Crystal  Space group  System  measured  Method  Remark  Result
Lu$_{2}$MnAl  Pbcm  -  -  PBE  -  enthalpy of formation -0.14 eV/atom
Ba$_{2}$HfPbO$_{6}$  P4/mmm  -  -  r²SCAN  doubtful  hole eff. mass (directional harmonic avg.) 0.586 m_0
Cu$_{3}$Mn  Pmmm  (001) biaxial strain, ε = +3%  -  PBEsol  -  maximum first-shell bond length around manganese 2.620 Å; (001) out-of-plane strain -1.877 %
L12 LaPd$_{3}$  Pm$\bar{3}$m  (001) biaxial strain, ε = -3%  -  PBEsol  -  D$_{calc}$ 10.97 g cm⁻³; mean nearest-neighbour distance 2.847 Å; shortest bond length from La to its first coordination sphere 2.847 Å; maximum first-shell bond length around lanthanum 2.937 Å; (001) out-of-plane strain 3.074 %
CsCl-type LiAu  Pm$\bar{3}$m  -  -  PBEsol  -  mean density of states in a window of roughly ±0.2 eV centred on E$_{F}$ 0.246 states/eV per atom; mean magnitude of the group velocity on the Fermi surface 11.09 10⁵ m/s
PbHgSSe  P3m1  at the lattice parameters of CdHgSSe  -  PBEsol  -  mean nearest-neighbour distance 2.633 Å; average Pb-site bond length (4 nearest neighbors) 2.864 Å
SnSi$_{2}$O$_{6}$  C222  -  -  RPBE  -  calculated E$_{g}$^dir 2.976 eV
In3GaN4  P-43m  -  -  PBEsol  doubtful: it includes the strain energy of another functional's geometry  enthalpy of formation -0.14 eV/atom
Li2NiO2  Immm  -  volume 9.39 Å³/atom (diffraction)  r²SCAN  -  cell volume per atom 9.2 Å³/atom
NaZn$_{2}$Ge$_{2}$  I4/mmm  +2% [001] uniaxial strain  -  MACE-MPA-0 (machine-learned potential)  -  wavenumber of the lowest-lying optical phonon at the Brillouin zone centre (negative if imaginary) 26.12 cm⁻¹
cubic CsPbBr3  Pm-3m  -  volume 40.45 Å³/atom (diffraction)  PBE  -  cell volume per atom 43.4 Å³/atom
AlCu  R$\bar{3}$m  +2.4% axial strain along [0001] at fixed cross-section  -  PBE  -  mean density of states in a window of roughly ±0.2 eV centred on E$_{F}$ 0.307 states/eV per atom; mean magnitude of the group velocity on the Fermi surface 9.410 10⁵ m/s